{"formula": "tetragonal WB", "xc": "r2SCAN", "E_form [eV atom⁻¹]": -0.38, "observed": "formation enthalpy = -66.1 kJ/mol (tetragonal, 298 K)"}
{"formula": "ScGa5As", "sg": "Cm", "xc": "r2SCAN", "total magnetic moment per atom [Bohr magnetons per atom]": 0.00}
{"formula": "tetragonal Sc4As3", "sg": "I4/mmm", "xc": "r2SCAN+rVV10", "E_form [eV atom⁻¹]": -1.38}
{"formula": "rhombohedral PtSiO4", "sg": "R-3m", "xc": "r2SCAN", "theoretical density [g/cm³]": 6.99, "decomposition energy (negative if stable) [meV per atom]": 397, "E_coh per atom [eV atom⁻¹]": 5.04}
{"formula": "trigonal LaCuS2", "sg": "P3m1", "xc": "r2SCAN", "total magnetic moment per atom [Bohr magnetons per atom]": 0.00}
{"formula": "tetragonal Ag2ScCl7", "sg": "P4/mmm", "xc": "r2SCAN+rVV10", "E_form [eV atom⁻¹]": -1.26}
{"formula": "hexagonal Ba5Tc6O18", "sg": "P-6m2", "case": "(0001)-oriented surface", "xc": "r2SCAN", "surface energy σ [J/m^2]": 1.43}
{"formula": "orthorhombic Ni3IrO5", "sg": "Pmn21", "xc": "r2SCAN+U", "volume [Å3/atom]": 9.7}
{"formula": "monoclinic Ge2C", "sg": "C2/m", "xc": "r2SCAN", "E_form [eV atom⁻¹]": 0.05}
{"formula": "MgGa2TiO6", "sg": "Pna21", "xc": "r2SCAN", "theoretical density [g/cm³]": 4.93, "E_coh per atom [eV atom⁻¹]": 5.57}
{"formula": "Ni2Pd2Cu", "sg": "I4/mmm", "xc": "r2SCAN", "volume [Å3/atom]": 12.6}
{"formula": "monoclinic B4C", "sg": "Cm", "xc": "HSE06", "calculated bandgap energy [eV]": 3.80, "observed": "B4C (R-3m): band gap = 2.09 eV (boron carbide, exact stoichiometry not stated; later revised value)"}
{"formula": "In3NbS6", "sg": "Cm", "xc": "r2SCAN+rVV10", "volume [Å3/atom]": 22.2}
{"formula": "Cu2TiO5", "sg": "Pnnm", "xc": "r2SCAN", "theoretical density [g/cm³]": 4.55, "decomposition energy (negative if stable) [meV per atom]": 151, "E_coh per atom [eV atom⁻¹]": 4.82}
{"formula": "monoclinic Hg2GeBi4", "sg": "Pm", "xc": "r2SCAN+rVV10", "theoretical density [g/cm³]": 9.87, "decomposition energy (negative if stable) [meV per atom]": 37, "E_coh per atom [eV atom⁻¹]": 2.21, "DOS at EF [per eV per atom]": 0.15}
{"formula": "orthorhombic Sc5Ge2", "sg": "Ibam", "xc": "r2SCAN", "E_form [eV atom⁻¹]": -0.57}
{"formula": "monoclinic TlGaSe2", "sg": "C2/c", "xc": "r2SCAN+rVV10", "volume [Å3/atom]": 28.2, "observed": "TlGaSe2 (I4/mcm): volume = 26.01 Å³/atom (diffraction)"}
{"formula": "cubic Ti2NbV", "sg": "Fm-3m", "case": "(110)-oriented surface", "xc": "r2SCAN", "surface energy σ [J/m^2]": 1.94}
{"formula": "CsCl-type ThSb", "xc": "r2SCAN", "compression modulus [GPa]": 83, "observed": "bulk modulus = 99 GPa (8-coordinate, high-pressure phase)"}
{"formula": "cubic Ir2FeAl", "sg": "Fm-3m", "case": "(331)-oriented surface", "xc": "r2SCAN", "surface energy σ [J/m^2]": 2.49}
{"formula": "monoclinic Nd2CuRuO6", "sg": "P21/c", "xc": "r2SCAN", "remark": "4f moments left out", "largest local moment [μB]": 1.25, "saturation magnetic polarisation Js [T]": 0.29, "energy of the lowest non-ferromagnetic order relative to the ferromagnetic state [meV per magnetic atom]": 27}
{"formula": "monoclinic Tl2CaO2", "sg": "Cm", "case": "no spin", "xc": "r2SCAN", "theoretical density [g/cm³]": 8.72, "E_coh per atom [eV atom⁻¹]": 3.93, "DOS at EF [per eV per atom]": 0.15}
{"formula": "BiIr2O7", "sg": "P2/c", "xc": "r2SCAN+rVV10", "remark": "the magnetic order is undecided", "largest local moment [μB]": 0.07, "saturation magnetic polarisation Js [T]": 0.04, "magnitude of the spin polarization at the Fermi level [%]": 21, "energy of the lowest non-ferromagnetic order relative to the ferromagnetic state [meV per magnetic atom]": 1}
{"formula": "tetragonal Hf2W3Mo2Zn", "sg": "P4/mmm", "xc": "r2SCAN", "E_form [eV atom⁻¹]": -0.09}